Simulation summary

When IrSCl (space group P63mc) is calculated with r²SCAN+rVV10, the net spin moment is 0.00 Bohr magnetons per atom.
When AuBaSb (space group P6₃/mmc) is calculated with r²SCAN+rVV10, the net spin moment is 0.00 Bohr magnetons per atom.
When SrPbTi2O6 (space group R3) is calculated with r2SCAN meta-GGA, the net spin moment is 0.00 Bohr magnetons per atom.
We ran r2SCAN meta-GGA on MnRhP (space group Pnma) and found that its net spin moment is 1.11 Bohr magnetons per atom. When MnRhP (P-62m) is measured, the saturation moment per atom is 1.067 μB (single crystal, 2 K, SQUID magnetometry).
When FeAs₄ (space group C2/m) is calculated with r2SCAN meta-GGA, the net spin moment is 0.00 Bohr magnetons per atom.
When YBC₃ (space group Pmc2₁) is calculated with GGA-PBE, the net spin moment is 0.00 Bohr magnetons per atom.
When In₃Rh₂Ti₃ (space group P-62m) is calculated with r2SCAN meta-GGA, the net spin moment is 0.00 Bohr magnetons per atom.
We ran r²SCAN+U on Cs7Na5Ce4F24 (space group Cm) (remark: the magnetic order is undecided) and found that its net spin moment is 0.10 Bohr magnetons per atom.
When Ga₂Pr (space group P6/mmm) is calculated with r2SCAN meta-GGA (remark: 4f moments left out), the net spin moment is 0.00 Bohr magnetons per atom.
When SrCs₂Br₂Cl₂ (space group I4/mmm) is calculated with HSEsol, the net spin moment is 0.00 Bohr magnetons per atom.
We ran GGA-PBE on Ti2VB3H3 (space group P-3m1) and found that its net spin moment is 0.00 Bohr magnetons per atom.
We ran r2SCAN meta-GGA on NbHfYO₆ (space group P-1) and found that its net spin moment is 0.00 Bohr magnetons per atom.
When MnNi₃CuO₅ (space group Cm) is calculated with r²SCAN+U, the net spin moment is 0.60 Bohr magnetons per atom.
We ran r2SCAN meta-GGA on FePbRa₂O₆ (space group I4mm) and found that its net spin moment is 0.00 Bohr magnetons per atom.
We ran r²SCAN+D4 on AuCuBr₄ (space group P31m) and found that its net spin moment is 0.00 Bohr magnetons per atom.
We ran r2SCAN meta-GGA on K2LiAlH6 (space group Fm-3m) and found that its net spin moment is 0.00 Bohr magnetons per atom.
When CdPtEu (space group Pnma) is calculated with r2SCAN meta-GGA, the net spin moment is 2.33 Bohr magnetons per atom.
We ran r2SCAN meta-GGA on scandium orthovanadate (space group P2/c) and found that its net spin moment is 0.00 Bohr magnetons per atom.
We ran r2SCAN meta-GGA on Sc₂AgKSe₄ (space group Imma) and found that its net spin moment is 0.00 Bohr magnetons per atom.
When Lu4V3ReO14 (space group R-3m) is calculated with r²SCAN+U, the net spin moment is 0.27 Bohr magnetons per atom.
We ran r²SCANh on chalcopyrite magnesium silicon diphosphide (space group I-42d) and found that its net spin moment is 0.00 Bohr magnetons per atom.
We ran r2SCAN meta-GGA on Cs2AgGdCl6 (space group Fm-3m) and found that its net spin moment is 0.70 Bohr magnetons per atom.
We ran r²SCANh on magnesium hafnate (space group R-3) and found that its net spin moment is 0.00 Bohr magnetons per atom.
When OsFeCaSrO₆ (space group P2₁) is calculated with r2SCAN meta-GGA (remark: the magnetic order is undecided), the net spin moment is 0.00 Bohr magnetons per atom.